HSE06 predicts that GaGeO7ScSi (#1) has a computed largest gap near E_F of 5.825 eV and a computed energy of the lowest unoccupied state relative to the highest occupied state of 5.825 eV.
GGA-PBE predicts that Hg incorporated on the Cd sublattice (site 3 of 3) in Cd5Mg3Te8 (#38) (on 1 of 10 sublattice sites) has a computed largest gap near E_F of 1.002 eV and a computed energy of the lowest unoccupied state relative to the highest occupied state of 1.002 eV.
GGA-PBEsol predicts that Ga incorporated on the Ti sublattice in rutile titanium dioxide (#136) (+1.2% biaxial strain in the (001) plane, 1/8 doping) has a computed largest gap near E_F of 1.885 eV and a computed energy of the lowest unoccupied state relative to the highest occupied state of 0.000 eV. Experiment gives undoped TiO2 (rutile, P42/mnm) a band gap of 3.0 eV (direct).
r²SCAN gives a neutral Al vacancy in a sheet of AlCl3 (32-atom cell) a computed largest gap near E_F of 3.003 eV and a computed energy of the lowest unoccupied state relative to the highest occupied state of 1.127 eV.
LDA predicts that In incorporated on the Zn sublattice in Cd2Te3Zn (#156) (on 1 of 4 sublattice sites) has a computed largest gap near E_F of 0.244 eV and a computed energy of the lowest unoccupied state relative to the highest occupied state of 0.000 eV.
GGA-PBEsol predicts that Ba incorporated on the Na sublattice in rock-salt sodium fluoride (on 1 of 16 sublattice sites) has a computed largest gap near E_F of 5.720 eV and a computed energy of the lowest unoccupied state relative to the highest occupied state of 0.000 eV. As measured, undoped NaF (Fm-3m) has a band gap of 11.5 eV.
HSEsol predicts that a neutral N vacancy (site 2 of 8) in Ge5N8Si (#6) (28-atom host supercell) has a computed largest gap near E_F of 1.307 eV, a computed energy of the lowest unoccupied state relative to the highest occupied state of 0.990 eV, a total magnetic moment per cell of 1 μB and a highest spin moment of any atom of 0.218 μB.
r²SCAN predicts that Zn5S3Se2 (Cm) has a computed largest gap near E_F of 2.151 eV and a computed energy of the lowest unoccupied state relative to the highest occupied state of 2.151 eV.
GGA-PBEsol predicts that a neutral O vacancy (site 2 of 2) in hexagonal tungsten trioxide (#191) (24-atom host supercell) has a computed largest gap near E_F of 0.795 eV and a computed energy of the lowest unoccupied state relative to the highest occupied state of 0.000 eV. Measurements on WO3 (hexagonal, P6/mmm) find an optical gap of 3.17 eV (nanostructure, hydrothermal nanosheet film grown with 20% ethanol, UV-Vis Tauc plot).
GGA-PBEsol gives In incorporated on the Cd sublattice in cadmium sulfide (#44) (-1% biaxial strain in the (110) plane, 1/16 doping) a computed largest gap near E_F of 0.876 eV and a computed energy of the lowest unoccupied state relative to the highest occupied state of 0.000 eV. Experimentally, undoped CdS (phase not stated) has a band gap of 2.4 eV (bulk macrocrystals).
PBE0 predicts that Fe incorporated on the Zn sublattice (next to 3 S and 1 Se) in SSeZn2 (#156) (on 1 of 16 sublattice sites) has a computed largest gap near E_F of 1.447 eV, a computed energy of the lowest unoccupied state relative to the highest occupied state of 0.000 eV, a total magnetic moment per cell of 4 μB and a highest spin moment of any atom of 3.478 μB.
GGA-PBEsol predicts that HfNa2O4Zn (#12) has a computed largest gap near E_F of 2.862 eV and a computed energy of the lowest unoccupied state relative to the highest occupied state of 2.862 eV.
LDA gives Mo2S3Se (#156) a computed largest gap near E_F of 0.627 eV and a computed energy of the lowest unoccupied state relative to the highest occupied state of 0.627 eV. Experiment gives Mo2S3Se (alloy, P63/mmc) an optical gap of 1.79 eV (1 layer, photoluminescence).
r2SCANh predicts that a neutral Te vacancy (site 1 of 4) in MoSeTe (#156) (36-atom host supercell) has a computed largest gap near E_F of 0.452 eV and a computed energy of the lowest unoccupied state relative to the highest occupied state of 0.452 eV.
GGA-PBEsol predicts that Cl incorporated on the O sublattice (site 3 of 6) in O9Pb3Ti2Zr (#25) (on 1 of 18 sublattice sites) (remark: doubtful) has a computed largest gap near E_F of 2.326 eV.
MS2 gives S4SnZr (#74) a computed largest gap near E_F of 0.702 eV and a computed energy of the lowest unoccupied state relative to the highest occupied state of 0.702 eV.